Computed values

HoSeF [P4/nmm], compare: structure; RPBE (remark: 4f levels left out); electronic band gap from the Hammer–Hansen–Nørskov (RPBE) functional: 1.15 eV
ZrIrSi [Pnma], compare: elements; RPBE; electronic band gap from the Hammer–Hansen–Nørskov (RPBE) functional: 0.00 eV [lab value: band gap = 0 eV (a metal, no gap)]
ZrNH [F-43m], compare: mixture; RPBE; electronic band gap from the Hammer–Hansen–Nørskov (RPBE) functional: 1.75 eV
Ta4MoC5 [I4/m], compare: mixture; RPBE; electronic band gap from the Hammer–Hansen–Nørskov (RPBE) functional: 0.00 eV